Compound, Space group, System, Method, Remark, Result, experiment
cubic SrTiO3, Pm-3m, -, PBEsol+U, -, average volume per atom 12.1 Å³ per atom, volume = 11.85 Å³/atom (diffraction)
FeCoB2, Pmn21, -1.5% biaxial strain in the (010) plane, PBE, -, net spin moment 0.30 μB per atom, -
matlockite-type BaFCl, P4/nmm, +1% uniaxial strain along [110], HSE06@PBE, -, calculated energy gap 6.88 eV, -
ordered Sn0.75Ge0.25O2, "P2/m, #10", -, PBE+D3, -, average volume per atom 13.4 Å³ per atom, -
lithium chromium indium fluoride LiCr2InF8, "I422, #97", -, MACE-MPA-0 (machine-learned potential), without LO-TO splitting, top zone-centre optical mode 475 1/cm, -
Al7As2Sb5, "R3m, #160", -, PET-MAD-S 1.6 (machine-learned potential), -, lowest zone-center optical phonon frequency (negative if imaginary) 31.64 1/cm, -
ordered ZnS0.75Te0.25, "P3m1, #156", -, HSE06, -, calculated energy gap 0.99 eV, -
Ga3P2As, "P3m1, #156", on the lattice of In3P2As, PET-OMAD-S (machine-learned potential), -, B_0 23 GPa, -
L12 MnPd3, -, -, PET-OMat-S (machine-learned potential), -, E_form -0.25 eV atom⁻¹, -
ordered Sn0.125Si0.875, "P-43m, #215", -0.5% biaxial strain in the (001) plane, AM05, -, average volume per atom 21.5 Å³ per atom, -
Ta3WSi4C8, "I-4m2, #119", -, PET-OMAD-S (machine-learned potential), -, average volume per atom 12.0 Å³ per atom, -
BC8 silicon, -, -, PBEsol, -, average volume per atom 18.1 Å³ per atom, volume = 18.26 Å³/atom (diffraction)
manganese, "Im-3m, #229", -, PBE, not the ground state; doubtful, modulus of rigidity (Hill average) 57.56 GPa; VRH Young's modulus 160.2 GPa, "Mn (A12, I-43m): Young's modulus = 196.13 GPa; Mn (I-43m): shear modulus = 80 GPa"
ordered Sr0.5Ca0.5ZrO3, "P4/mmm, #123", -, PBE, -, conduction-band effective mass 0.52 m₀, -
ordered ZnZr0.5Ti0.5O3, "C2/m, #12", -, HSEsol, -, calculated energy gap 3.81 eV, -
ordered Ta0.6Nb0.4Ru, "P2/m, #10", -, PET-OMat-S (machine-learned potential), -, E_form -0.31 eV atom⁻¹, -
sodium cobalt tin oxide Na2CoSnO4, "C2/m, #12", "+2% biaxial strain in the (001) plane, other dimensions held", PBE, -, net spin moment 0.38 μB per atom, -
ordered Mo0.5W0.5S2, "P-6m2, #187", -, GFN1-xTB (tight binding), doubtful: it relaxed to a cell whose proportions differ from the given one's by over 8%, average volume per atom 17.3 Å³ per atom, -
Zr6Al2CO, "C2/m, #12", +1.2% biaxial strain in the (001) plane, PBEsol, -, a 11.54 angstrom; b-axis length 3.410 angstrom; c lattice constant 8.914 angstrom; mass density 5.961 g/cc; avg. NN distance r_NN 2.400 angstrom; d_min(C–first shell) 2.270 angstrom, -
ordered In0.5Al0.5P, "P3m1, #156", +3% uniaxial strain along [1-100], SevenNet-l3i5 (machine-learned potential), -, strain energy E_s 6.322 meV per atom; applied uniaxial stress (σ > 0 for tension) 2.950 GPa, -
zinc oxide, "P42/mnm, #136", -, LDA, -, elastic stiffness c33 254.1 GPa; elastic stiffness c44 32.65 GPa; ν (Hill average) 0.391; longitudinal wave speed c_L in a polycrystal 5.831 km s⁻¹; aggregate shear-wave velocity V_S 2.472 km s⁻¹; θ_D from elastic constants 363.7 K, "ZnO (P63mc): Poisson's ratio = 0.345 (isotropic average of measured elastic constants), longitudinal speed of sound = 6350 m/s, transverse speed of sound = 2.73 km/s (303 K); ZnO (wurtzite, P63mc): Debye temperature = 416 K (extrapolated to 0 K)"
LaAl3C3, P63/mmc, at 6 GPa, PET-OMat-S (machine-learned potential), -, average volume per atom 13.1 Å³ per atom, -
Ru-Ag-Cu compound RuAgCu, "Imm2, #44", at 3 GPa, LDA, -, average volume per atom 13.4 Å³ per atom, -
ordered PtGe0.5Si0.5, "Pmn21, #31", "+2% biaxial strain in the (010) plane, other dimensions held", PBEsol, -, electronic density of states at the Fermi level N(E_F) 0.247 states/eV per atom; strain energy E_s 14.65 meV per atom; average in-plane stress (tensile positive) 7.027 GPa, -